Within r2SCAN+rVV10, Heusler FeCo2Ge (space group Fm-3m) is found to have a formation energy of -0.24 eV/atom. Experiment gives it a formation enthalpy of -46 kJ/mol, or -0.12 eV per atom (give or take 0.022, at 298 K, by direct synthesis calorimetry).

tetragonal ZnNiSi (space group P4_2/mmc) was studied in HSE06 hybrid DFT, where its formation energy equals -0.15 eV/atom.

Within PET-MAD-S 1.6 (machine-learned potential), Li2HgSiSe4 (space group I-4) is found to have a formation energy of -0.84 eV/atom.

orthorhombic ordered CsK0.5Rb0.5Se0.5S0.5 (space group I2_12_12_1) was studied in HSE06 hybrid DFT, where its formation energy equals -1.12 eV/atom.

Within GGA-PBEsol, cubic HfPb6O8 (space group Fm-3m) is found to have a formation energy of -1.45 eV/atom.

hexagonal SnRuMg2 (space group P6_3/mmc) was studied in MACE-MPA-0 (machine-learned potential), where its formation energy equals -0.19 eV/atom.

Within PET-OMat-S+D3(BJ) (machine-learned potential), hexagonal KHI2 (space group P6_3/mmc) is found to have a formation energy of -0.94 eV/atom.

Within PET-OMat-S (machine-learned potential), cubic Ga3Ge (space group Fm-3m) is found to have a formation energy of 0.11 eV/atom.

monoclinic ordered AuPSe1.5S0.5 (space group Cm) was studied in HSE06+D3(BJ) (remark: doubtful: it includes the strain energy of another functional's geometry), where its formation energy equals -0.01 eV/atom.

Within r2SCAN meta-GGA, cubic Sn8IrZn3 (space group Pm-3m) is found to have a formation energy of 0.06 eV/atom.

cubic SnAuZr6 (space group Pm-3) was studied in DFT-LDA, where its formation energy equals -0.45 eV/atom.

Within optB88-vdW, triclinic CsGeTeS2 (space group P1) is found to have a formation energy of -0.71 eV/atom.

Within PET-MAD-S 1.6+D3(BJ) (machine-learned potential), rhombohedral Al4Ga3P7 (space group R3m) is found to have a formation energy of -0.63 eV/atom.

AuCN (space group P6mm) was studied in optB88-vdW, where its formation energy equals 0.29 eV/atom.

Within rev-vdW-DF2, TiMoC (space group R-3m) is found to have a formation energy of -0.47 eV/atom.

Mo3WSe12 (space group R-3) was studied in GGA-PBEsol, where its formation energy equals -0.29 eV/atom.

monoclinic ordered In0.5Ga0.5As0.25P0.75 (space group C2) was studied in r2SCAN meta-GGA, where its formation energy equals -0.43 eV/atom.

Within r2SCAN+rVV10, tetragonal Co2YP2 (space group I4/mmm) is found to have a formation energy of -1.08 eV/atom.

orthorhombic Li2SiO3 (space group Cmc2_1) was studied in WC (remark: doubtful: it includes the strain energy of another functional's geometry), where its formation energy equals -2.53 eV/atom. In the lab, Li2SiO3 (Cmc21) shows a formation enthalpy of -381.2 kcal/mol, or -2.755 eV/atom (single crystal, 298 K).

Within r2SCAN meta-GGA, orthorhombic ZrMo2N (space group Cmmm) is found to have a formation energy of -0.48 eV/atom.

Within GGA-PBEsol, Mn2C (space group I4/mcm) is found to have a formation energy of 0.02 eV/atom.

tetragonal Ir2Ti2Ca (space group I4/mmm) was studied in rMS-RPBEl, where its formation energy equals -0.65 eV/atom.

tetragonal VMo2HfC4 (space group P4/mmm) was studied in GGA-PBEsol, where its formation energy equals -0.30 eV/atom.

Within MACE-MPA-0 (machine-learned potential), monoclinic SnAu2BaS2Se2 (space group C2) is found to have a formation energy of -0.73 eV/atom.